{"formula": "moganite (silicon(IV) oxide)", "case": "-1.6% equibiaxial strain in (010)", "xc": "non-SCC DFTB (tight binding)", "volume [Å³ per atom]": 12, "expt.": "unstrained SiO2 (C2/c): volume = 12.67 Å³/atom (298 K, diffraction)"}
{"formula": "InSeBr (indium selenobromide)", "sg": "P6_3mc", "xc": "r2SCAN+D3(BJ)", "remark": "doubtful: the cell is unstable against strain in DFT", "elastic constant C44 [GPa]": 6.00, "Poisson's ratio (Hill average)": 0.334}